First-principles data

Formula  Space group  System  Theory  Remark  Result  measured
(111)-oriented Gd2MgHfO6 surface  Ibca  -  r²SCAN  -  electron affinity (semilocal DFT) 1.98 eV; ionisation potential from a semi-local functional 5.92 eV  -
Cr2Zr2SiO12  Pbcn  -  HSE  -  calculated bandgap energy 3.19 eV  -
Ba2AlSbS2  Pnma  -  HSE  -  calculated bandgap energy 1.74 eV  -
SbP4O12  P-1  -  G0W0@r²SCAN  -  calculated G₀W₀ quasiparticle band gap 4.75 eV  -
ScHfN2  R-3m  -  GGA-PBEsol  -  magnetic moment per atom 0.00 μB per atom  -
Li2VCl6  R-3  -  r²SCAN+rVV10  -  compression modulus 20 GPa  -
(0001)-oriented T2-MgAl2C2 surface  -  -  r²SCAN  -  E_surf 1.36 J/m²  -
sodium bismuth sulfide (NaBiS2)  C2/c  -  r²SCAN+rVV10  -  calculated bandgap energy 1.01 eV  NaBiS2 (alloy, Fm-3m): band gap 1.4 eV (nanostructure, optical absorption)
(100)-oriented RhIrP surface  Fm-3m  -  RPBE  -  RPBE adsorption energy of S -2.02 eV  -
(111)-oriented Mg2CrVN4 surface  P2/m  -  r²SCAN  -  E_surf 1.00 J/m²  -
ScRhGe  Ima2  -  r²SCAN  -  compression modulus 149 GPa  -
Ti6Co8Be15  Fm-3m  -  r²SCAN  -  compression modulus 126 GPa  -
CaSe2  Pa-3  -  r²SCAN+rVV10  -  enthalpy of formation -1.46 eV atom⁻¹  -
ZnBe2Te3  Cc  -  r²SCAN+rVV10  -  D_calc 5.34 g/cm3; signed distance to the hull of all other phases (positive above) 9 meV per atom; cohesive energy of the solid 3.30 eV atom⁻¹  -
CoMnO2  Pna21  -  r²SCAN+U  -  enthalpy of formation -1.60 eV atom⁻¹  -
As2O5Te  C2/c  Ge_As  the study of a defect (r²SCAN+rVV10, against HSE06's band edges)  -  formation energy of the defect with the Fermi level at mid-gap, under growth conditions that favour it 1.41 eV  -
(120)-oriented Ca5Ga19Si surface  I4  -  r²SCAN  -  E_surf 0.69 J/m²  -
Ni26Pt5AuGe29Si2B  Pm  -  r²SCAN  -  D_calc 9.21 g/cm3; cohesive energy of the solid 4.66 eV atom⁻¹; total DOS at the Fermi energy 0.266 per eV per atom  -
PX-phase lead titanate  -  Al_Ti  r²SCAN  -  width of the acceptor-related luminescence band at room temperature 0.60 eV; Huang–Rhys parameter S of the defect center 26.5  -
Ge3MoTe3O2F16  P1  -  r²SCAN+rVV10  -  enthalpy of formation -2.27 eV atom⁻¹  -
Zr4Si5Se  Cmcm  -  r²SCAN  -  compression modulus 129 GPa  -
Th3InN  Pm-3m  -  r²SCAN  -  compression modulus 99 GPa  -
Cu2Te2Se  P-1  -  r²SCAN  -  calculated bandgap energy 0.00 eV  -
CsTi3Bi3  C2/m  -  r²SCAN+rVV10  -  D_calc 7.68 g/cm3; signed distance to the hull of all other phases (positive above) -26 meV per atom; cohesive energy of the solid 3.70 eV atom⁻¹; total DOS at the Fermi energy 0.48 per eV per atom  -
CoMnScSbO6  R3  (11-26) surface  r²SCAN  may be polar  E_surf 1.25 J/m²  -
Ti2Ag3C  P-3m1  -  r²SCAN  -  enthalpy of formation -0.36 eV atom⁻¹  -
RbAgZrS3  Cmcm  -  DD-RSH-CAM with spin-orbit coupling  -  calculated minimum direct energy gap less the fundamental gap with the dielectric-dependent range-separated hybrid DD-RSH-CAM 0.00 eV  -
NaAlSnP2  R3m  -  HSE  -  calculated bandgap energy 1.63 eV  -
Ge31MoAsTe7Se24  Cm  -  r²SCAN+rVV10  -  enthalpy of formation -0.12 eV atom⁻¹  -
holmium titanate pyrochlore  -  no spin  r²SCAN  -  enthalpy of formation -3.67 eV atom⁻¹  -
Zn2NiRe2TeO14  P-31c  -  HSEsol  -  calculated bandgap energy 2.98 eV  -
CaInGaO4  Pnma  -  HSE  -  enthalpy of formation -2.17 eV atom⁻¹  -